Simulation summary

## Al₃BN₄ [Pm, No. 6], at p = 6 GPa
PET-OMat-S+D3(BJ) (machine-learned potential) results
volume: 9.0 Å³/atom

## hcp Al, (0001)-plane biaxial strain: -2.4%
DFT-PBEsol results
volume: 15.9 Å³/atom
experiment: unstrained Al (Fm-3m): volume 16.60 Å³/atom (diffraction)

## Mo₄N₃ [I4/mmm, No. 139], at p = 4 GPa
SevenNet-l3i5 (machine-learned potential) results
volume: 11.0 Å³/atom

## C [Fd-3m], -1.5% uniaxial strain along [110]
Tersoff (force field) results
volume: 5.6 Å³/atom
experiment: unstrained C (Fd-3m): volume 5.67 Å³/atom (diffraction)

## SiZr [Fm3̄m, No. 225]
SCAN results
volume: 19.6 Å³/atom
experiment: SiZr (Cmcm): volume 17.49 Å³/atom (diffraction)

## MoO₆Sr₂Ti [P4/mmm, No. 123]
MACE-MPA-0 (machine-learned potential) results
volume: 12.9 Å³/atom

## CoFe [Cmmm]
DFT-PBEsol results
volume: 10.9 Å³/atom
experiment: CoFe (Pm-3m): volume 11.66 Å³/atom (diffraction)

## Hf3ZrO8 [Amm2], -1.5% biaxial strain in the (010) plane
PET-OMAD-S (machine-learned potential) results
volume: 10.7 Å³/atom

## La₂PtS₆Ti [Fm3̄m, No. 225]
MACE-MPA-0 (machine-learned potential) results
volume: 21.5 Å³/atom

## La₃O₆Y [Cm, No. 8], (001)-plane biaxial strain: +2%
PET-OMat-S (machine-learned potential) results
volume: 16.4 Å³/atom

## α-GeTe [R3m, No. 160]
RPBE results
volume: 29.6 Å³/atom
experiment: GeTe (Fm-3m): volume 27.16 Å³/atom (diffraction)

## Zr2Se3S [Cm], +1% biaxial strain in the (100) plane
DFT (LDA) results
volume: 23.2 Å³/atom

## Sn2Ge3Se2Te3 [Cm], -3% biaxial strain in the (001) plane
DFT-PBEsol results
volume: 25.5 Å³/atom

## BaCaHf2O6 [Pmm2]
PET-OMat-S+D3(BJ) (machine-learned potential) results
volume: 14.2 Å³/atom

## kesterite-type Cu₂GeTe₄Zn, (001)-plane biaxial strain: +1.6%
AM05 results
volume: 27.2 Å³/atom

## In3GaO6 [R3]
SevenNet-0 (machine-learned potential) results
volume: 12.4 Å³/atom

## Mo₂N₃Ta [P6̄m2, No. 187], +2% axial strain in the [0001] direction
r2SCAN+D3(BJ)-ATM results
volume: 10.3 Å³/atom

## CoRh [R3̄m, No. 166]
vdW-DF-cx results
volume: 12.3 Å³/atom

## AlGa₂Sb₃ [P3m1, No. 156], P3m1 ordering, 17% unlike pairs
PET-OMAD-S (machine-learned potential) results
volume: 28.7 Å³/atom

## BaF₄Pd [I4/mcm, No. 140], (110)-plane biaxial strain: -1.5%
PET-OMat-S (machine-learned potential) results
volume: 17.9 Å³/atom

## tetragonal BaO₃Ti
DFT-PBEsol results
volume: 12.7 Å³/atom
experiment: volume 12.86 Å³/atom (diffraction)

## PbSiCS [R3m], at 2 GPa
DFT-PBE results
volume: 21.6 Å³/atom

## SnSi3O8 [Immm]
DFT-PBEsol results
volume: 8.9 Å³/atom

## rhombohedral GeSe
optB88-vdW results
volume: 24.8 Å³/atom
experiment: GeSe (Pnma): volume 22.91 Å³/atom (diffraction)